DFT-PBE run on RuCuAl₄ (R-3m, #166), neutral copper vacancy (VCu), periodic cell with 24 atoms finished: DOS within ~0.4 eV of E_F = 0.402 states/eV per atom
DFT-PBE run on TiHfCN (R3m), (11-20) surface, 7.8 Å film (remark: doubtful: it includes the strain energy of another functional's geometry) finished: γ_surf = 3.18 J m-2
PBE+D3(BJ) run on NbWSeS3 (Cm) finished: ΔE_f = -0.97 eV/atom
DFT-r2SCAN run on SrHBr (P4/nmm, #129), neutral bromine vacancy (VBr), periodic cell with 24 atoms finished: average displacement of first-nearest-neighbor atoms away from the defect site = 0.001 Å, maximum atomic displacement in the host lattice = 0.074 Å
DFT-PBE run on ZrNb₂(0 1 0) surface (Fmmm, #69), 4.9 Å thick film finished: γ_surf = 1.75 J m-2
SevenNet-l3i5 (machine-learned potential) run on tetragonal perovskite KNbO₃ finished: atomic volume = 13.7 Å³ per atom; vs expt.: volume = 12.98 Å³/atom (diffraction)
DFT-PBE run on Ca2PtZn (Amm2), (010) surface, 4.2 Å film finished: DOS within ~0.2 eV of E_F = 0.374 states/eV per atom
vdW-DF run on LaMnSi2 (Cmcm), neutral Si vacancy (3-fold site), 32-atom cell finished: DOS within ~0.4 eV of E_F = 0.561 states/eV per atom, spin polarization P close to the Fermi level = -20.59 %, net spin magnetic moment per cell = 14.72 Bohr magnetons, maximum spin magnetic moment on a single atom = 1.857 Bohr magnetons
DFT-PBEsol run on Ni₂In₃(10-10) surface (P-3m1, #164), 11.3 Å thick film finished: ⟨d_NN⟩ = 2.574 Å, vertical distance between the film's topmost and bottommost nuclei = 10.18 Å, separation of the closest pair of atoms = 2.471 Å
DFT-PBE run on Al2PAs (R3m), neutral Al interstitial, 28-atom cell (remark: doubtful) finished: net spin magnetic moment per cell = 0.382 Bohr magnetons, maximum spin magnetic moment on a single atom = 0.009 Bohr magnetons
DFT-PBEsol run on hcp Zn finished: DOS within ~0.4 eV of E_F = 0.199 states/eV per atom
DFT (LDA) run on face-centered cubic Li finished: DOS within ~0.2 eV of E_F = 0.447 states/eV per atom, average Fermi velocity = 8.969 10⁵ m/s
r2SCAN+SOC run on HfZrCN (P4/mmm, #123), neutral native nitrogen interstitial (Nᵢ), 32-site supercell, all Δμ = 0 relative to the elemental phases (remark: doubtful: it includes the strain energy of another functional's geometry) finished: E_form = 2.92 eV
DFT-PBEsol run on Al₃In (I4/mmm, #139), lead substituting for aluminum (PbAl) (site 2 of 2), 1-in-24 replacement finished: length of lattice vector a = 4.215 Å, c-axis lattice parameter = 8.624 Å, ⟨d_NN⟩ (dopant site, 12-fold coordination) = 3.115 Å, volume change per atom = 3.029 %
DFT-PBE run on WMo₂Ni₂(1 0 0) surface (C2/m, #12), 11.9 Å thick film finished: ⟨d_NN⟩ = 2.559 Å, vertical distance between the film's topmost and bottommost nuclei = 10.53 Å, separation of the closest pair of atoms = 2.523 Å
DFT-PBEsol run on zinc-blende InP (F-43m, #216) finished: G_VRH = 32.75 GPa, Young's modulus (Voigt–Reuss–Hill average) = 84.64 GPa, elastic stiffness coefficient c11 = 96.24 GPa, elastic stiffness coefficient c12 = 53.83 GPa, elastic stiffness coefficient c44 = 43.82 GPa, Poisson's ratio (Voigt–Reuss–Hill average) = 0.292; vs expt.: shear modulus = 33 GPa, Young's modulus = 89 GPa, C11 = 102.2 GPa (zinc-blende, single crystal, 298 K, average of three measurements, ultrasound velocity), C12 = 56.1 GPa (zincblende, 300 K), C44 = 46 GPa (single crystal, 298 K), Poisson's ratio = 0.369 (zincblende, 300 K, stress and strain within {111} plane; derived from measured elastic constants, ultrasonic wave velocity)
DFT-PBEsol run on C15 TiCo2 (Fd-3m), neutral Ti vacancy, 24-atom cell finished: DOS within ~0.4 eV of E_F = 1.404 states/eV per atom
DFT-r2SCAN run on LiCl (Immm, #71), biaxially strained by -2% in the (110) plane finished: calculated largest E_g near the Fermi energy = 7.386 eV, calculated energy separation between the highest filled and lowest empty states = 7.386 eV; vs expt.: unstrained LiCl (NaCl structure, Fm-3m): band gap = 9.5 eV (approximate value)
DFT-PBEsol run on B3 BeSe, neutral beryllium on the selenium site (BeSe), periodic cell with 54 atoms finished: average displacement of first-nearest-neighbor atoms away from the defect site = 0.048 Å, maximum atomic displacement in the host lattice = 0.048 Å
revPBE run on RuVO₃ (R3c, #161) finished: net magnetic moment μ = 0.20 μB per atom
DFT-PBEsol run on SnSi3 (Cm) finished: G_VRH = 43.44 GPa, Young's modulus (Voigt–Reuss–Hill average) = 108.9 GPa, Poisson's ratio (Voigt–Reuss–Hill average) = 0.254, longitudinal sound velocity v_l (polycrystalline) = 6.035 km/s, v_t (polycrystal) = 3.467 km/s, Debye characteristic temperature from elastic data = 401.3 K
RPBE run on Zr₂Si(1 0 1) surface (I4/mcm, #140), 10.3 Å thick film finished: DOS within ~0.2 eV of E_F = 0.749 states/eV per atom
PET-OMAD-S (machine-learned potential) run on TiTaNb2C4 (P4mm), neutral C vacancy (next to 5 Nb and 1 Ti), 32-atom cell, from the pure elements finished: E_form = 0.31 eV
DFT-r2SCAN run on CsCl-type YCu(1 1 0) surface, 7.3 Å thick film finished: DOS within ~0.2 eV of E_F = 0.812 states/eV per atom